Within PET-OMat-S (machine-learned potential), β-NaS is found to have a volume per atom of 22.6 Å3/atom. When NaS (R-3m) is measured, the volume is 26.23 Å³/atom (diffraction). Within DFT-r2SCAN, ScCuSSe (space group P3m1) is found to have a ρ of 4.612 g/cc, an average nearest-neighbor distance of 2.365 Å, a lattice parameter along the a axis of 3.856 Å, a cell length c of 6.138 Å and an average distance from the Sc site to its 6 nearest neighbors of 2.673 Å. 10H-ZnS (space group P63mc) (biaxial ε∥ = -1.6%, (0001) plane) was studied in DFT-PBEsol, where its volume per atom equals 18.8 Å3/atom. Experimentally, unstrained ZnS (10-layer polytype, P63mc) has a volume of 19.76 Å³/atom (diffraction). WGe2 (space group P6222) (lattice fixed to that of CrGe2) was studied in DFT-r2SCAN (remark: without LO-TO splitting), where its highest optical phonon frequency at Γ equals 296 cm-1. Nb2S (space group P4/nmm) (+1% uniaxial strain along [110]) was studied in SCAN+rVV10, where its calculated energy gap equals 0.00 eV. Within vdW-DF3-opt1, HfSr2O4 (space group Pbam) (biaxial ε∥ = -3%, (001) plane) is found to have a volume per atom of 14.0 Å3/atom. Al4Ru5W (space group P4/mmm) was studied in DFT-HSE06, where its lowest zone-center optical phonon frequency (negative if imaginary) equals 71.10 cm-1. Within DFT-PBEsol, Ti5W4 (space group P-3m1) (on the lattice of V5W4) is found to have an intrinsic resistivity at 300 K of 51.1 uOhm cm.